* Cl1 Ga1 Te1 [No. 62]: r2SCAN+rVV10 cell volume per atom 30.0 Å3/atom; vs measured: Cl1 Ga1 Te1 (Pnnm): volume = 28.80 Å³/atom (diffraction)
* Cs2 H3 Li1 [No. 123]: r2SCAN meta-GGA cell volume per atom 23.1 Å3/atom
* Pd2 Rb1 Sb2 [No. 12]: r2SCAN meta-GGA cell volume per atom 28.7 Å3/atom
* LuTe [P63/mmc]: r2SCAN+rVV10 cell volume per atom 26.9 Å3/atom; vs measured: LuTe (Fm-3m): volume = 26.48 Å³/atom (diffraction)
* AgScSe2 [R-3m]: r2SCAN+rVV10 cell volume per atom 21.7 Å3/atom
* Fe1 In1 N2 [No. 33]: r2SCAN meta-GGA cell volume per atom 13.3 Å3/atom
* Bi1 O8 P2 Y1 [No. 119]: r2SCAN meta-GGA cell volume per atom 12.5 Å3/atom
* K2Cu2TiS4 [P42/mcm]: r2SCAN meta-GGA cell volume per atom 21.9 Å3/atom
* Al2 Ru1 [No. 139]: r2SCAN+rVV10 cell volume per atom 13.7 Å3/atom
* LiAsO3 (lithium metaarsenate) [No. 62]: r2SCAN meta-GGA cell volume per atom 8.4 Å3/atom; vs measured: LiAsO3 (R-3): volume = 9.48 Å³/atom (diffraction)
* Ca3 Pd4 Tl4 [No. 217]: r2SCAN meta-GGA cell volume per atom 25.2 Å3/atom
* Ca2 Cd2 Mg1 [No. 127]: r2SCAN meta-GGA cell volume per atom 28.5 Å3/atom
* CsVBr3 [P63/mmc]: r2SCAN+U+rVV10 cell volume per atom 31.0 Å3/atom; vs measured: volume = 31.36 Å³/atom (diffraction)
* Ba1 Ca3 Pt1 [No. 221]: r2SCAN meta-GGA cell volume per atom 38.1 Å3/atom
* Cr2 Ni1 S2 Se2 [No. 12]: r2SCAN meta-GGA cell volume per atom 17.5 Å3/atom
* CaGaAlS4 [I-4]: r2SCAN meta-GGA cell volume per atom 23.1 Å3/atom